Simulation summary

Co₂CuAl₃ (C2/m, no. 12) was studied in DFT-PBE, where its net spin moment equals 0.18 Bohr magnetons per atom. tetragonal lead titanate (P4mm, no. 99) was studied in PBE0, where its calculated minimum direct band gap equals 4.229 eV. Within DFT-HSE06, a 2D sheet of WMoO₆ (+1.6% equibiaxial in-plane strain) (remark: doubtful) is found to have an electron affinity of 8.61 eV. BaAl₂HfO₆ (I4̄2m, no. 121) was studied in MACE-MPA-0+D3(BJ) (machine-learned potential), where its formation energy from the elements equals -3.13 eV per atom. GeSi₄C₅ (P3m1, no. 156) was studied in PET-MAD-S 1.6 (machine-learned potential), where its G_VRH equals 170.2 GPa, its modulus of elasticity (Hill average) equals 398.9 GPa, its second-order elastic constant C11 equals 457.4 GPa, its second-order elastic constant C12 equals 102.3 GPa, its second-order elastic constant C13 equals 50.34 GPa and its second-order elastic constant C33 equals 502.4 GPa. Within DFT-PBEsol, aluminum tantalate (AlTaO₄) (Cmc2₁, no. 36) (biaxial ε∥ = +0.75%, (001) plane) is found to have a calculated minimum direct band gap of 3.039 eV. Within optB88-vdW, magnesium (Mg) (Fm3̄m, no. 225) is found to have a bulk modulus K of 37 GPa. When Mg (P63/mmc) is measured, the bulk modulus is 36 GPa (polycrystal, 293 K). Pd₄SiGe (P6̄m2, no. 187) was studied in rVV10 (remark: doubtful: it includes the strain energy of another functional's geometry), where its formation energy from the elements equals -0.31 eV per atom. Ta3W2N5 (Amm2) (on the lattice of Ta3Nb2N5) was studied in DFT-PBEsol, where its N(E) within ~0.2 eV of EF equals 0.366 states/eV per atom. YScAlN3 (P3m1) was studied in PET-MAD-S 1.6 (machine-learned potential), where its second-order elastic constant C44 equals 129.4 GPa, its Poisson's ratio νH in the Hill approximation equals 0.235, its longitudinal sound velocity vl (polycrystalline) equals 8.426 km/s, its polycrystalline transverse sound velocity equals 4.962 km/s and its θD^el equals 728.1 K. Within HSE06@PBE, magnesium niobate (MgNb₂O₆) (Cmmm, no. 65) is found to have a calculated Eg of 4.19 eV. As measured, MgNb2O6 (Pbcn) has an optical gap of 4.2 eV (single crystal, 15 K, optical absorption edge). Within LAK, WHf₃Si₄ (Pmm2, no. 25) (at the lattice parameters of WTi₃Si₄) is found to have a calculated Eg of 0.00 eV. Within PBE+D3(BJ), KLiH₂O₂ (C2, no. 5) is found to have a calculated minimum direct band gap of 3.532 eV. Within PBE+U, Ca₄Fe₇Ni₂O₁₇ (P1, no. 1) is found to have an atomic volume of 11.9 A^3/atom. Within DFT-PBE, Zr₂SSe₃ (C2, no. 5) (at the lattice parameters of Sn₂SSe₃) is found to have a directionally averaged hole effective mass (harmonic mean) of 1.678 mₑ. Within PET-OMat-S (machine-learned potential), In4GaPAs4 (R3m) (+2.4% uniaxial strain along [0001], other dimensions held) is found to have a strain energy of 5.153 meV per atom and a σ (uniaxial, tension positive) of 2.392 GPa. La₂ScAlO₆ (R3̄, no. 148) (+1.6% biaxial strain parallel to (0001), zero out-of-plane strain) was studied in BLYP, where its electron effective mass m* equals 2.92 mₑ. VNbN₂ (P6̄m2, no. 187) (biaxial ε∥ = +1%, (112̄0) plane) was studied in DFT-PBE, where its strain perpendicular to the (112̄0) plane equals -0.598 %. Within DFT (LDA), CuGaOTe (R3m, no. 160) (under 2 GPa) is found to have a N(E) within ~0.2 eV of EF of 0.397 states/eV per atom. Within MACE-MPA-0 (machine-learned potential), δ-Ni₂Al₃ is found to have an atomic volume of 13.9 A^3/atom. AlSi₂NbO₈ (I4̄m2, no. 119) was studied in DFT-PBE, where its calculated minimum direct band gap equals 3.498 eV. Within EAM (force field), W₇Co (Cmmm, no. 65) is found to have a G_VRH of 135.8 GPa, a modulus of elasticity (Hill average) of 347.6 GPa, a Poisson's ratio νH in the Hill approximation of 0.280, a longitudinal sound velocity vl (polycrystalline) of 4.979 km/s, a polycrystalline transverse sound velocity of 2.751 km/s and a θD^el of 365.5 K. MnCoAl2 (P4/mmm) was studied in DFT-PBEsol, where its net spin moment equals 0.37 Bohr magnetons per atom. TiW (Pm3̄m, no. 221) was studied in DFT-r2SCAN, where its formation energy from the elements equals 0.13 eV per atom. LiCd₅O₃F₅ (R3m, no. 160) was studied in SevenNet-l3i5+D3(BJ) (machine-learned potential) (remark: without LO-TO splitting), where its highest phonon wavenumber at q = 0 (without LO–TO splitting) equals 574 cm-1. Within DFT-r2SCAN, Hf2N2S (P63/mmc) is found to have a directionally averaged hole effective mass (harmonic mean) of 0.450 mₑ, a G_VRH of 78.72 GPa, a modulus of elasticity (Hill average) of 206.1 GPa, a second-order elastic constant C11 of 298.7 GPa and a second-order elastic constant C12 of 164.7 GPa. Within DFT-HSE06, GeSi₃O₈ (Immm, no. 71) is found to have a calculated Eg of 5.79 eV. Within DFT (LDA), beta-bismuth monoiodide (biaxial ε∥ = +2.4%, (100) plane) (remark: doubtful: the gap is so narrow that the bands may be inverted) is found to have an electron effective mass m* of 0.10 mₑ. In experiments on BiI (C2/m), the electron mass is 0.15 m_e (2.6e+18 carriers per cm³, in the basal plane, Shubnikov-de Haas cyclotron mass). Within rSCAN, Ti₂Hf₃Nb₂C₇ (Imm2, no. 44) (under 20 GPa) is found to have a N(E) within ~0.4 eV of EF of 0.215 states/eV per atom. barium titanate (BaTiO₃) (Amm2, no. 38) (biaxial ε∥ = +1.2%, (100) plane) was studied in rigid-ion Morse (force field) (remark: doubtful), where its atomic volume equals 13.0 A^3/atom. Measurements on unstrained BaTiO3 (Amm2) find a volume of 12.87 Å³/atom (diffraction). Within DFT-PBEsol, NbW₂Mo₂Si₁₀ (Fmmm, no. 69) (biaxial ε∥ = +0.8%, (100) plane) is found to have a maximum distance from Mo to its first-shell neighbors of 2.662 Å and a strain perpendicular to the (100) plane of -0.267 %. SbAlP2 (Cm) was studied in DFT-PBEsol, where its mean bond length between the Sb site and its 4 nearest neighbours equals 2.719 Å.